Q: What does PBE give for a sheet of Sn2PtS4Se2 (-0.8% biaxial strain in its plane) (remark: without LO-TO splitting)?
A: The highest Γ-point phonon frequency is 318 cm^-1.

Q: What does SevenNet-0 (machine-learned potential) give for corundum-type dithallium trioxide?
A: The softest optical mode frequency at q = 0 (negative if unstable) is 66.51 cm^-1.

Task: estimate the r2SCAN result for a sheet of copper indium phosphorus selenide (uniaxial strain ε_xx = +1%, x ∥ shortest lattice vector).
Answer: E_vac − E_VBM 5.16 eV

Task: estimate the PBE+D3(BJ) result for InB2As3 (space group #187).
Answer: V/N 18.3 Å3/atom

Task: estimate the LDA result for Nb2W2Mo (space group #8) (biaxially strained by +3% in the (001) plane).
Answer: density of states within about 0.2 eV of the Fermi energy 0.551 states/eV per atom

Task: estimate the PBE+D3(BJ) result for AuO2 (space group Cmcm) (+0.8% uniaxial strain along [100]).
Answer: V/N 13.9 Å3/atom

Q: What does LDA give for rutile TaO2 (space group P42/mnm)?
A: The density of states within about 0.2 eV of the Fermi energy is 0.396 states/eV per atom.

Task: estimate the PBE+D3(BJ) result for 2H-tungsten(IV) selenide (under uniaxial strain of -1.5% in the [0001] direction).
Answer: softest optical mode frequency at q = 0 (negative if unstable) 29.43 cm^-1, mean clamped-ion dielectric constant 13.46 and directionally averaged long-wavelength refractive index 3.668
Experiment gives unstrained WSe2 (P63/mmc) a refractive index of 4.5 (at 589 nm, only one index listed).

Task: estimate the SevenNet-l3i5 (machine-learned potential) result for Ga2Al2GeO8 (space group Cm) (-1% uniaxial strain along [001]).
Answer: V/N 10.7 Å3/atom

Q: What does LDA give for nickel monoaluminide (space group #12)?
A: The V/N is 11.8 Å3/atom.
In the lab, NiAl (Pm-3m) shows a volume of 11.96 Å³/atom (diffraction).

Q: What does LDA give for CoNi3Si4 (space group #146) (under uniaxial strain of -1% in the [0001] direction)?
A: The V/N is 10.6 Å3/atom.

Task: estimate the PBE result for lithium bisulfide (space group #26) (under uniaxial strain of -2% in the [010] direction).
Answer: calculated band gap E_g 3.55 eV

Task: estimate the r2SCAN+D3(BJ) result for Sn6BiAs3 (space group #166).
Answer: calculated band gap E_g 0.00 eV

Q: What does PET-OMat-S (machine-learned potential) give for Cd3Be3S5Te (space group P3m1)?
A: The bulk elastic modulus is 57 GPa.

Q: What does PBEsol give for iron monoboride (space group #62) (under uniaxial strain of +1.2% in the [010] direction)?
A: The unit cell dimension a is 5.275 angstrom, the unit-cell edge length b is 2.976 angstrom, the unit-cell edge length c is 3.949 angstrom, the ρ_calc is 7.142 g/cc, the ⟨d_NN⟩ is 1.957 angstrom and the shortest B–neighbor distance in the first coordination shell is 1.806 angstrom.
Experiment gives FeB (Pnma) a = 5.51, b = 2.95, c = 4.06 Å (powder, room-temperature XRD, on the paper's own axes). Experiment gives unstrained FeB (orthorhombic, Pnma) a density of 6.73 g/cm³.

Task: estimate the SevenNet-0 (machine-learned potential) result for NbTaCSi (space group R3m).
Answer: Voigt–Reuss–Hill shear modulus 64.38 GPa, isotropic Young's modulus in the Voigt–Reuss–Hill (VRH) scheme 174.7 GPa, stiffness matrix element C11 272.8 GPa, stiffness matrix element C12 142.2 GPa, stiffness matrix element C13 180.0 GPa and stiffness matrix element C33 292.6 GPa